formula, space group, system, lab value, functional, result
Sr₂Cd₂As₃, "C2/m, #12", -, -, r2SCAN+rVV10, formation energy -0.93 eV/atom
LiLaSn₂, "Cmcm, #63", -, -, PBEsol, resistivity at 300 K of a square wire 8 nm wide 61.7 μΩ cm
LiAuSb, "F-43m, #216", "wavelength: 633, thickness: 10", -, PBE, yellowness b* 17; chroma C* 35; share of sunlight that a flat surface absorbs 40 %; share of daylight that a film 10 nm thick passes 71 %; width of the hyperbolic range of photon energy 0.00 eV
HgCd₂Br₆, "C2/m, #12", -, -, r2SCAN+rVV10 with independent particles and HSE06's gap, electronic permittivity by independent particles 4.26; Abbe number 19.3; spread of the onset of absorption between polarisations 0.16 eV; limiting solar efficiency of a film 500 nm thick 0.9 %; absorption coefficient at 589 nm 0.00 per μm
GaSn₂TaO₈, "P2, #3", -, -, r2SCAN with spin-orbit coupling, spin splitting at the valence edge in r2SCAN 3 meV; Rashba coefficient of the valence edge in r2SCAN 0.01 eV Å; spin splitting at the conduction edge in r2SCAN 0.000 meV; Rashba coefficient of the conduction edge in r2SCAN 0.03 eV Å; valley splitting of the valence edge in r2SCAN 0.000 meV
Ca₂LaAlO₅, "P4mm, #99", -, -, "PBEsol, fully quasi-harmonic", mean linear thermal expansion at 300 K in the full quasi-harmonic approximation by PBEsol 15.5 10⁻⁶/K
NaPd₆TlB₂, "P6/mmm, #191", -, -, r²SCAN, magnetic moment 0.00 μB/atom
NbIrSb, "F-43m, #216", -, -, HSE06, computed band gap 0.00 eV
LaRe₂Ga₂C, "P4/mmm, #123", -, -, r²SCAN, density 11.14 g/cm³; energy above competing phases 94 meV/atom; states at Fermi level 0.43 per eV per atom
Ba₂NH, "R-3m, #166", -, -, r²SCAN, density 5.11 g/cm³; energy above competing phases 7 meV/atom; cohesive energy 3.47 eV/atom
LiNi₂Si, "Fm-3m, #225", element: Ni, -, "r2SCAN, harmonic", root-mean-square displacement of Ni along one axis at 298 K by r2SCAN 0.073 Å
NaN, Immm, -, -, r²SCAN, computed least direct gap 0.98 eV
La₃GeN, "Pnma, #62", -, -, r²SCAN, "spin polarisation of the current, negative for the minority spin 21 %; lowest plasma frequency of any direction 1.47 eV; highest plasma frequency of any direction 2.38 eV; resistivity times mean free path 36.3 10⁻¹⁶ Ω m²; resistivity times mean free path, along the best axis 23.1 10⁻¹⁶ Ω m²; resistivity times mean free path, along the worst axis 52.5 10⁻¹⁶ Ω m²"
ScReSi, "P-62m, #189", -, -, PBE, computed band gap 0.00 eV
Zr3TlC, Pm-3m, -, -, r²SCAN, width of the hyperbolic range of photon energy 0.00 eV; chroma C* 8; lightness L* 78; redness a* -3; yellowness b* -7; least plasma energy over polarisations 3.11 eV
LiMoO₃, "Imm2, #44", -, -, r²SCAN, transmittance of daylight through a film 10 nm thick 96 %; contrast of the reflectance between polarisations at 633 nm 5 points; ratio of the second-greatest to the greatest of the three principal plasma energies 1
Zr₂NbAu, "P4₂/mmc, #131", -, -, LDA, formation energy -0.32 eV/atom
Zr2BCl2, P-3m1, -, -, r2SCAN+rVV10, formation energy -1.66 eV/atom
BaZnAsH, "P3m1, #156", -, -, derived from G₀W₀@r2SCAN (with r2SCAN's spin-orbit coupling added), computed mismatch between 1.7 eV and the gap by G0W0 with spin-orbit coupling 0.20 eV
SrSi2-type BaSi₂, -, -, BaSi2 (P-3m1): volume 25.20 Å³/atom (diffraction), "PBEsol, at 300 K with vibrations", volume at 300 K with vibrations by PBEsol 24.97 Å³ per atom
HfTi₂, "P6/mmm, #191", -, -, PBEsol with the coupling to phonons, Sommerfeld coefficient γ 9.84 mJ/(mol K²)
Ti₃Ge₂, "P4/mbm, #127", -, -, r²SCAN, volume 16.0 Å³/atom
Nb₆SnBi(221) surface, "Pm-3, #200", -, -, PBEsol, work function 3.88 eV
La2MgGeO6, R-3, element: La, -, "r2SCAN, harmonic", root-mean-square displacement of La along one axis at 298 K by r2SCAN 0.07 Å